Computed values

According to Stillinger-Weber (force field), Cd2SSe (R3m) (+1.5% biaxial strain in the (0001) plane) has a lowest optical phonon at the zone centre (negative if imaginary) of 84.16 cm⁻¹.

According to GGA-PBE, Sr2TiMnO6 (P4/mmm, No. 123) (sheared by +4.5% between the [110] and [001] axes) (remark: not the ground state) has a calculated band gap of 0.0 eV.

According to r²SCAN+D3(BJ), Sr2CuO2Br2 (I4/mmm, No. 139) has a lattice constant a of 3.973 Å, a lattice constant c of 17.26 Å, a density of 5.249 g/cm³, a mean distance to the nearest neighbour of 2.472 Å, a shortest distance from Br to its first shell of neighbours of 3.072 Å and a longest distance from Br to its first shell of neighbours of 3.137 Å. When it is measured, a = 3.991, c = 17.136 Å (diffraction).

At the GGA-PBE level, Cu2TlTe2 (I4/mmm, No. 139) shows a density of states within about 0.2 eV of the Fermi level of 0.349 states/eV per atom.

According to GGA-PBE, Sn3SiO8 (Pmmm) has a volume of 11 Å³/atom.

According to GGA-PBE, BaAl2ZrO6 (P4/mmm, No. 123) has a calculated smallest direct gap of 2.180 eV.

According to GGA-PBEsol, AuAg2Bi2 (Cmce, No. 64) (under 2 GPa pressure) has a density of states within about 0.2 eV of the Fermi level of 0.407 states/eV per atom.

According to rigid-ion Morse (force field), CrFeO3 (R32, No. 155) ((11-20) biaxial strain, ε = +0.75%) has an energy relative to the unstrained cell of 1.302 meV/atom and a mean in-plane stress, positive in tension of 2.862 GPa.

At the r²SCAN level, MgSnS2 (P4/nmm, No. 129) (remark: doubtful: it includes the strain energy of another functional's geometry) shows a formation energy of -0.8 eV/atom.

At the r²SCAN level, RbCo2F7 (Cmmm) shows a net magnetic moment of 0.0 μB/atom.

According to PW91, Ti3VSi4 (Pmmm, No. 47) (under uniaxial strain of +2.4% in the [100] direction) has a density of states within about 0.2 eV of the Fermi level of 0.679 states/eV per atom.

At the CHGNet 0.3.0 (machine-learned potential) level, Ta7Fe6 (R-3m) (+0.8% biaxial strain in the (0001) plane) shows a volume of 15 Å³/atom.

According to r²SCAN, Co5Pd (P-3m1, No. 164) (remark: doubtful: it includes the strain energy of another functional's geometry) has a formation energy of 0.1 eV/atom.

According to r²SCAN+D3(BJ), Ga2AlP3 (P3m1) has a mean electron effective mass of 0.38 m_e.

According to r²SCAN, B1 VC has a volume of 9 Å³/atom. When it is measured, the volume is 9.14 Å³/atom (diffraction).

According to PBE+D3(BJ), GeSSe (P-3m1, No. 164) has a density of 4.891 g/cm³, a mean distance to the nearest neighbour of 2.493 Å, a lattice constant a of 3.499 Å, a lattice constant c of 11.77 Å and a mean distance from the Ge site to its 6 nearest neighbours of 2.493 Å. In experiments on GeSSe (α), the density is 4 g/cm³.

At the GGA-PBE level, AlBN2 (P3m1, No. 156) (-4.5% (0001) biaxial strain, out-of-plane dimension fixed) shows a lowest optical phonon at the zone centre (negative if imaginary) of 136.2 cm⁻¹ and a mean electronic relative permittivity of 4.805.

According to GGA-PBE, LuAl3 (Pm-3m, No. 221) (fixed ScAl3 cell) has a density of states within about 0.2 eV of the Fermi level of 0.309 states/eV per atom, a mean Fermi velocity of 7.750 10⁵ m/s, a Drude plasma energy (mean over directions) of 6.155 eV and a resistivity times mean free path, ρλ (mean over directions) of 12.73 10⁻¹⁶ Ω m².

At the DFT-LDA level, Ag6InSn (P4/mmm, No. 123) ((001) biaxial strain, ε = +1.5%) shows a mean in-plane stress, positive in tension of 0.315 GPa.

According to MACE-MPA-0+D3(BJ) (machine-learned potential), ordered CuGa0.5Al0.5O2 (C2/m, No. 12) has a lowest optical phonon at the zone centre (negative if imaginary) of 106.0 cm⁻¹.

According to GGA-PBEsol, Cr2Te3 (P-31c) (+1% biaxial strain in the (0001) plane) has a volume of 24 Å³/atom. Experiment gives unstrained Cr2Te3 (P-31c) a volume of 24.27 Å³/atom (diffraction).

According to GGA-PBEsol, Na2InScO4 (P-3m1, No. 164) (fixed Cu2InScO4 cell) has a mean distance to the nearest neighbour of 1.966 Å and a mean distance from the Na site to its 2 nearest neighbours of 1.921 Å.

According to DFT-LDA, ordered Sc0.25Ga0.5Al0.25N (Pm, No. 6) has a hole mass (harmonic mean over directions) of 1.361 m_e.

At the GGA-PBEsol level, ordered Mg0.5Zn0.5SiO3 (Cm, No. 8) (+2% strain along [010], no Poisson relaxation) (remark: doubtful) shows a hole mass (harmonic mean over directions) of 2.323 m_e.

At the PBEsol0 level, ScYN2 (P4/mmm, No. 123) shows a calculated band gap of 1.6 eV.

According to GGA-PBEsol, YAlN2 (P3m1, No. 156) has a calculated smallest direct gap of 2.396 eV.

At the MACE-MPA-0 (machine-learned potential) level, antiperovskite Sc3InN (Pm-3m) shows a bulk modulus of 101 GPa.

According to PBE+D3(BJ), LiTi3S6 (P-3m1, No. 164) has a lattice constant a of 3.366 Å, a lattice constant c of 17.15 Å, a density of 3.384 g/cm³, a mean distance to the nearest neighbour of 2.422 Å, a shortest distance from Li to its first shell of neighbours of 2.495 Å and a longest distance from Li to its first shell of neighbours of 2.495 Å.

At the GW (G₀W₀@PBE) level, HgZnTe2 (P-4m2) shows a calculated smallest direct gap of 0.680 eV.

At the DFT-LDA level, ordered Mg0.25Zn0.75S0.25Se0.75 (Pm, No. 6) ((001) biaxial strain, ε = -2%) shows a volume of 21 Å³/atom.

According to PET-OMat-S (machine-learned potential), PbSnSeTe (P4/mmm, No. 123) (+2% strain along [110], no Poisson relaxation) has an energy relative to the unstrained cell of 3.744 meV/atom and a uniaxial stress, positive in tension of 1.809 GPa.

According to GGA-PBEsol, RuZrMo4N6 (P3m1, No. 156) has a density of states within about 0.4 eV of the Fermi level of 0.549 states/eV per atom.